Simulation summary

Crystal; Symmetry; Case; observed; Functional; Result
FeTi5; P4/mmm; -; -; r2SCAN; near-Fermi-level density of states (DOS, window half-width ≈ 0.2 eV) 1.123 states/eV per atom
Ta2CTe2; R-3m; at the lattice parameters of Ta2CSe2; -; LDA; near-Fermi-level density of states (DOS, window half-width ≈ 0.2 eV) 0.197 states/eV per atom
Ti2Cu2C; R-3m; on the lattice of Ti2Au2C; -; HSE12s+SOC; near-Fermi-level density of states (DOS, window half-width ≈ 0.2 eV) 0.389 states/eV per atom
Y2GeC; R-3m; -; -; PBEsol; "near-Fermi-level density of states (DOS, window half-width ≈ 0.2 eV) 0.357 states/eV per atom; Fermi velocity averaged over the Fermi surface 5.108 10⁵ m/s; G_VRH 52.58 GPa; E_Hill 131.0 GPa; second-order elastic constant C11 168.7 GPa; second-order elastic constant C12 51.58 GPa"
Ni2Co3Ru; P3m1; -; -; HSE06; "near-Fermi-level density of states (DOS, window half-width ≈ 0.2 eV) 0.300 states/eV per atom; DOS spin polarization near EF -13.99 %; maximum local spin moment 2.224 μ_B"
L12 CrNi3; Pm-3m; +2% uniaxial strain along [001], other dimensions held; -; LAK; "near-Fermi-level density of states (DOS, window half-width ≈ 0.2 eV) 0.989 states/eV per atom; Fermi velocity averaged over the Fermi surface 2.286 10⁵ m/s; DOS spin polarization near EF 50.48 %; maximum local spin moment 2.805 μ_B"
V3Si; P4/mmm; -; V3Si (Pm-3n): plasma energy 3.4 eV (Drude fit to optical constants); r2SCAN; "near-Fermi-level density of states (DOS, window half-width ≈ 0.2 eV) 0.861 states/eV per atom; Fermi velocity averaged over the Fermi surface 2.476 10⁵ m/s; Drude plasma energy ħω_p averaged over directions 3.516 eV; intraband plasma frequency ωp (E ∥ ab) 3.515 eV; bare c-axis plasma frequency ωp,c 3.518 eV; product of resistivity and electron mean free path, averaged over directions 10.95 10⁻¹⁶ Ω m²"
PtSeTe; P-3m1; -; -; HSE06+D3(BJ); near-Fermi-level density of states (DOS, window half-width ≈ 0.2 eV) 0.279 states/eV per atom
fluorite-type CoSi2; Fm-3m; uniaxial strain ∥ [111]: -3%, transverse dimensions constant; unstrained CoSi2 (Fm-3m): plasma energy 5.8 eV (optical); r2SCAN; "near-Fermi-level density of states (DOS, window half-width ≈ 0.2 eV) 0.313 states/eV per atom; Fermi velocity averaged over the Fermi surface 7.929 10⁵ m/s; Drude plasma energy ħω_p averaged over directions 6.676 eV; intraband plasma frequency ωp (E ∥ ab) 6.649 eV; bare c-axis plasma frequency ωp,c 6.731 eV; product of resistivity and electron mean free path, averaged over directions 9.173 10⁻¹⁶ Ω m²"
Ba2Au3Ga; Pmm2; -; -; LDA; near-Fermi-level density of states (DOS, window half-width ≈ 0.2 eV) 0.533 states/eV per atom
SnRu3Sc2; P-3m1; -; -; r2SCAN; near-Fermi-level density of states (DOS, window half-width ≈ 0.2 eV) 0.684 states/eV per atom
ordered Ga1.5Al0.5NAs; Cm; -; -; r2SCAN-L; near-Fermi-level density of states (DOS, window half-width ≈ 0.2 eV) 0.113 states/eV per atom
D022 Al3Ti; -; -; -; HSE06; "near-Fermi-level density of states (DOS, window half-width ≈ 0.2 eV) 0.329 states/eV per atom; Fermi velocity averaged over the Fermi surface 6.202 10⁵ m/s"
GaMo2Ti; P4/mmm; -; -; r2SCAN; "near-Fermi-level density of states (DOS, window half-width ≈ 0.2 eV) 0.488 states/eV per atom; Drude plasma energy ħω_p averaged over directions 5.397 eV; intraband plasma frequency ωp (E ∥ ab) 5.802 eV; bare c-axis plasma frequency ωp,c 4.478 eV; product of resistivity and electron mean free path, averaged over directions 10.60 10⁻¹⁶ Ω m²; basal-plane ρλ 9.901 10⁻¹⁶ Ω m²"
TaTiN2; Pmmn; -; -; WC; near-Fermi-level density of states (DOS, window half-width ≈ 0.2 eV) 0.389 states/eV per atom
NiCuRu2; Pmm2; at the lattice parameters of Ru2PtNi; -; r2SCAN; "near-Fermi-level density of states (DOS, window half-width ≈ 0.2 eV) 0.979 states/eV per atom; Fermi velocity averaged over the Fermi surface 3.334 10⁵ m/s; Drude plasma energy ħω_p averaged over directions 5.292 eV; product of resistivity and electron mean free path, averaged over directions 7.128 10⁻¹⁶ Ω m²"
Mo3TaTi2; Cmmm; +1% [100] uniaxial strain; -; PBEsol; "near-Fermi-level density of states (DOS, window half-width ≈ 0.2 eV) 1.440 states/eV per atom; elastic strain energy 0.414 meV per atom; uniaxial stress (tension positive) 0.850 GPa"
MoV3Si2Ge2; Pmm2; -; -; r2SCAN; near-Fermi-level density of states (DOS, window half-width ≈ 0.2 eV) 0.606 states/eV per atom
Ga2Li2ScCa; P-3m1; ε_biax = +4.5% in the (0001) plane; -; r2SCAN; "near-Fermi-level density of states (DOS, window half-width ≈ 0.2 eV) 0.599 states/eV per atom; elastic strain energy 27.84 meV per atom; average in-plane normal stress (+ tensile, − compressive) 4.352 GPa"
ordered ScSe0.5S0.5; R-3m; -; -; PBEsol; "near-Fermi-level density of states (DOS, window half-width ≈ 0.2 eV) 0.492 states/eV per atom; Fermi velocity averaged over the Fermi surface 4.191 10⁵ m/s; G_VRH 50.55 GPa; E_Hill 129.4 GPa; second-order elastic constant C11 160.2 GPa; second-order elastic constant C12 58.72 GPa"
PdMoV; P4/nmm; -; -; SCAN; near-Fermi-level density of states (DOS, window half-width ≈ 0.2 eV) 0.850 states/eV per atom
Al3Cu3NbTa; P4mm; ε_biax = +1.5% in the (001) plane; -; mBEEF; near-Fermi-level density of states (DOS, window half-width ≈ 0.2 eV) 0.518 states/eV per atom
Hf4ZnSnC2; P-6m2; -; -; LDA+SOC; near-Fermi-level density of states (DOS, window half-width ≈ 0.2 eV) 0.475 states/eV per atom
WTi3; Immm; -; -; HSE06; "near-Fermi-level density of states (DOS, window half-width ≈ 0.2 eV) 0.784 states/eV per atom; Fermi velocity averaged over the Fermi surface 3.698 10⁵ m/s"
In5N2PAs2; R3m; ε_biax = +1.6% in the (0001) plane; -; LDA; near-Fermi-level density of states (DOS, window half-width ≈ 0.2 eV) 0.091 states/eV per atom
Al3PtTaTi; Amm2; -; -; r2SCAN+D3(BJ)-ATM; near-Fermi-level density of states (DOS, window half-width ≈ 0.2 eV) 0.417 states/eV per atom
TiIn; P4/mmm; -; -; PBEsol; "near-Fermi-level density of states (DOS, window half-width ≈ 0.2 eV) 0.818 states/eV per atom; Fermi velocity averaged over the Fermi surface 3.616 10⁵ m/s"
NbRuSi; I4mm; -; -; r2SCAN+D3(BJ)-ATM; "near-Fermi-level density of states (DOS, window half-width ≈ 0.2 eV) 0.566 states/eV per atom; Fermi velocity averaged over the Fermi surface 4.136 10⁵ m/s; Drude plasma energy ħω_p averaged over directions 4.481 eV; intraband plasma frequency ωp (E ∥ ab) 4.678 eV; bare c-axis plasma frequency ωp,c 4.060 eV; product of resistivity and electron mean free path, averaged over directions 11.26 10⁻¹⁶ Ω m²"
B2 MnNi; -; -1.6% [110] uniaxial strain; -; PBEsol; "near-Fermi-level density of states (DOS, window half-width ≈ 0.2 eV) 0.761 states/eV per atom; Fermi velocity averaged over the Fermi surface 3.314 10⁵ m/s; DOS spin polarization near EF -61.40 %; maximum local spin moment 3.420 μ_B; elastic strain energy 0.473 meV per atom; uniaxial stress (tension positive) -1.639 GPa"
BaAgN2; P4/mmm; on the lattice of BaAgO2; -; PBEsol+D3(BJ); "near-Fermi-level density of states (DOS, window half-width ≈ 0.2 eV) 1.124 states/eV per atom; Fermi velocity averaged over the Fermi surface 3.329 10⁵ m/s"
Zn4FeMn; P4/mmm; -; -; WC; "near-Fermi-level density of states (DOS, window half-width ≈ 0.2 eV) 0.482 states/eV per atom; DOS spin polarization near EF -16.59 %; maximum local spin moment 2.595 μ_B"
CuSr; R-3m; -2% [0001] uniaxial strain; -; PBEsol; "near-Fermi-level density of states (DOS, window half-width ≈ 0.2 eV) 0.563 states/eV per atom; Fermi velocity averaged over the Fermi surface 4.723 10⁵ m/s; elastic strain energy 1.297 meV per atom; uniaxial stress (tension positive) -0.649 GPa"